rhombohedral Ca2N [R-3m]
functional: DFT-PBE
DOS within ~0.2 eV of EF: 0.295 states/eV per atom
mean Fermi velocity ⟨vF⟩: 4.679 10⁵ m/s

monoclinic SbGa2BN4 [Cm], under 5 GPa
functional: optB88-vdW
calculated band gap: 0.00 eV

trigonal GeSnS3Se [P3m1]
functional: r2SCAN+D3(BJ)
a: 3.580 Å
unit-cell parameter c: 11.92 Å
crystallographic density Dx: 4.599 g/cm^3
mean NN distance: 2.521 Å
minimum distance from Ge to its nearest neighbors: 2.459 Å
first-shell Ge bond distance (max.): 2.461 Å

tetragonal Na5Sr2As3 [I4/mmm]
functional: DFT-PBEsol
remark: doubtful: the gap is so narrow that the bands may be inverted
electron effective mass m*: 0.09 m₀

monoclinic Na3AgH4O4 [Cm]
functional: HSE06@PBE
calculated lowest direct band-gap energy E_dir: 3.012 eV

tetragonal LaBiAl2O6 [I-42m], under 1.5 GPa
functional: DFT-r2SCAN
a: 5.314 Å
unit-cell parameter c: 7.603 Å
crystallographic density Dx: 7.700 g/cm^3
mean NN distance: 2.017 Å
average distance from the Bi site to its 4 nearest neighbors: 2.456 Å

3C-BaRuO3, under uniaxial strain of +2% in the [111] direction
functional: revPBE
remark: doubtful
magnetic moment: 0.35 μ_B/atom
observed: unstrained BaRuO3 (3C cubic perovskite, Pm-3m): saturation moment per atom 0.16 μB

cubic Li2BrCl [Fd-3m]
functional: PET-MAD-S 1.6+D3(BJ) (machine-learned potential)
energy relative to the ordered P4/mmm structure: -6.809 meV/atom

monoclinic TaNbW2 [P2/m]
functional: PBE+SOC
DOS within ~0.4 eV of EF: 0.667 states/eV per atom

monoclinic Mg5ZnO6 [C2/m], (001)-plane biaxial strain: +2%
functional: rigid-ion Morse (force field)
E(ε) − E(0): 7.875 meV/atom
mean in-plane normal stress in the tension-positive convention: 6.478 GPa

rhombohedral ScSbSeTe2 [R3m]
functional: PBE+D3(BJ)
heat of formation: -0.78 eV per atom

CuBr, sheet, on the lattice of CuI
functional: LDA (VWN)
direction-averaged hole mass mh (harmonic mean): 1.869 m₀

Y2ScInN4 [P2/m]
functional: DFT (LDA)
calculated band gap: 0.64 eV

monoclinic Pb2CdV2O8 [P21/m]
functional: DFT-r2SCAN
largest local spin magnetic moment μ_spin: 0.000 Bohr magnetons

monoclinic BaPbZr2O6 [Pm]
functional: DFT-PBEsol
crystallographic density Dx: 7.070 g/cm^3
mean NN distance: 2.162 Å
a: 4.180 Å
unit-cell edge length b: 5.903 Å
unit-cell parameter c: 5.929 Å
β angle of the conventional unit cell: 90.46 °

In6N5P [P3m1], +0.8% biaxial strain in the (0001) plane
functional: DFT-r2SCAN
DOS within ~0.4 eV of EF: 0.054 states/eV per atom
E(ε) − E(0): 1.340 meV/atom
mean in-plane normal stress in the tension-positive convention: 1.693 GPa